Calculated properties

| formula | space group | method | remark | bulk elastic modulus [GPa] | measured |
|---|---|---|---|---|---|
| Be4IrTl | F-43m | PBEsol | - | 166 | - |
| LiNbO3-type MgTiO3 | R3c | N12 | - | 171 | MgTiO3 (R-3): bulk modulus 161 GPa (single crystal, high-pressure single-crystal X-ray diffraction) |
| Zn4Mg2Se4TeS | Cm, No. 8 | PET-MAD-S 1.6 (machine-learned potential) | - | 54 | - |
| K2PbBr4 | C2/m, No. 12 | optPBE-vdW | doubtful: it relaxed to a cell whose proportions differ from the given one's by over 8% | 14 | - |